Calculated properties

[PBE] Cs₂CdBr₄ (P2₁/m): magnetic moment per atom = 0.00 μ_B/atom
[PBE] YCrAs2 (R-3m): maximum local moment m_max = 2.78 μB, magnetic polarization J = 0.41 T, absolute value of the spin polarization at EF = 1 %, energy change from FM to the most stable non-FM ordering = 18 meV per magnetic atom
[r2SCAN] elpasolite Cs₂NaYBr₆ (Fm3̄m): volume = 36.4 Å³/atom [experimental value: volume 36.12 Å³/atom (diffraction)]
[PBE] Ba₂NiSi₃ (P6̄2m): theoretical bandgap energy = 0.00 eV
[PBE] Cr₂PtAu (Cmmm): theoretical density = 13.65 g cm⁻³, signed distance to the hull of all other phases (positive above) = 51 meV per atom, E_coh = 4.32 eV per atom, DOS at EF = 0.62 per eV per atom
[PBE] Ba₃SiO₅ (I4/mcm): theoretical density = 5.62 g cm⁻³, signed distance to the hull of all other phases (positive above) = 2 meV per atom, E_coh = 5.75 eV per atom
[HSEsol] ordered K₀.₅Na₀.₅AlS₂ (I4̄): theoretical smallest direct band-gap energy Eg,dir = 4.55 eV, theoretical density = 2.18 g cm⁻³, signed distance to the hull of all other phases (positive above) = 40 meV per atom
[r2SCAN] TaNiIr₂ (Cmcm): K0 = 306 GPa